DFT results

formula & symmetry & functional & remark & result & experiment \\
\hline
GaSr & Cmcm & DFT-r2SCAN & - & worst-axis resistivity scaling figure of merit ρ0 × λ 29.2 ×10⁻¹⁶ Ω m² & - \\
C15H11CuN11 & P-1 & r²SCAN+rVV10 & - & H 1s electron count per atom (filled states) 0.7; occupied H 1s band center relative to the valence band maximum -6.35 eV & - \\
Ba4GeP & P4/mmm & DFT-r2SCAN & - & Ba–P nearest-neighbor distance 3.37 Å; Ba–Ge nearest-neighbor distance 3.43 Å & - \\
Ti2NiMgO6 & R3 & DFT-HSE06 & - & calculated smallest direct band-gap energy Eg,dir 4.58 eV & - \\
pyrochlore samarium zirconate & - & DFT-r2SCAN & 4f levels left out & rate of change of the band gap with pressure -6.6 meV/GPa; calculated V(dE_g/dV) 1.17 eV; calculated dE_g^dir/d ln V 1.55 eV; bulk modulus under hydrostatic loading 178 GPa & bulk modulus = 173 GPa (ultrasonic pulse-echo) \\
La2RhCuZn4 & Amm2 & DFT-r2SCAN & - & free-carrier plasma frequency 3.84 eV; root-mean-square Fermi velocity 5.02 ×10⁵ m/s; ρ0λ product 17.5 ×10⁻¹⁶ Ω m²; minimum plasma frequency 2.90 eV; maximum Drude plasma frequency 4.83 eV; product of bulk resistivity and mean free path (ρ0λ) along the optimal axis 11.6 ×10⁻¹⁶ Ω m² & - \\
NiMo3 & Cmmm & DFT-r2SCAN & - & magnetic moment 0.02 μB/atom & - \\
Ga6Mg2Sc & P6/mmm & DFT-r2SCAN & - & CIELAB lightness L* 88; CIELAB a* -1; yellowness (b*) -1; CIELAB chroma C* 2 & - \\